Computed values

Q: What does RPBE give for hexagonal MnHoO$_3$ (P6$_3$cm) (remark: 4f moments left out)?
A: The spin moment of Mn is 3.11 μB.
In the lab, it shows an ordered moment of 3.5 μB (hexagonal YMnO3 type, for Mn, neutron diffraction).

Q: What does DFT-PBE give for Mn$_2$BaAs$_2$ (I4/mmm)?
A: The spin moment of Mn is 3.38 μB.
Experiment gives it an ordered moment of 3.88 μB (tetragonal ThCr2Si2-type, for Mn, 10 K, neutron powder diffraction).